First-principles data

[r2SCAN meta-GGA] alpha-NaFeO2-type SrHfN2 in R-3m: calculated smallest direct gap = 1.23 eV, calculated SOC-corrected band gap = 0.59 eV
[r²SCAN+rVV10] beta-Pb₃(PO₄)₂: calculated smallest direct gap = 3.99 eV, calculated SOC-corrected band gap = 3.35 eV
[r²SCAN+rVV10] C14H14CoN2O8 in P-1: calculated smallest direct gap = 0.94 eV
[r²SCAN+rVV10] Tl₃TcF₇ in #8: calculated smallest direct gap = 2.69 eV, calculated SOC-corrected band gap = 2.58 eV
[r2SCAN meta-GGA] CaV4O6 in Cmcm: calculated smallest direct gap = 0.13 eV
[r²SCAN+rVV10] AgHgSbSe₂ in #11: calculated smallest direct gap = 0.45 eV, calculated SOC-corrected band gap = 0.21 eV
[r2SCAN meta-GGA] GdVO4 in I41/amd: calculated smallest direct gap = 3.38 eV
[r2SCAN meta-GGA] CaTi₅O₁₁ in #62: calculated smallest direct gap = 3.26 eV
[r²SCAN+rVV10] ottemannite Sn₂S₃: calculated smallest direct gap = 0.91 eV, calculated SOC-corrected band gap = 0.82 eV; vs measured: band gap 1.1 eV (single crystal, 300 K, indirect, XPS and IPES)
[r²SCAN+rVV10] monoclinic GeAs in C2/m: calculated smallest direct gap = 0.65 eV; vs measured: band gap 0.8 eV (monoclinic layered, single crystal, 77 K, scanning tunnelling spectroscopy)
[r2SCAN meta-GGA] CaAlF5 in P21/c: calculated smallest direct gap = 8.22 eV
[r2SCAN meta-GGA] Zn₄P₆ON₁₂ in #217: calculated smallest direct gap = 3.57 eV
[r2SCAN meta-GGA] NZP-type SrZr₄(PO₄)₆: calculated smallest direct gap = 5.21 eV
[r²SCAN+U] VO2 in Pnma: calculated smallest direct gap = 0.88 eV
[r2SCAN meta-GGA] CaV2O6 in C2/m: calculated smallest direct gap = 3.23 eV
[r²SCAN+U] Ba₂VO₄ in #14: calculated smallest direct gap = 1.06 eV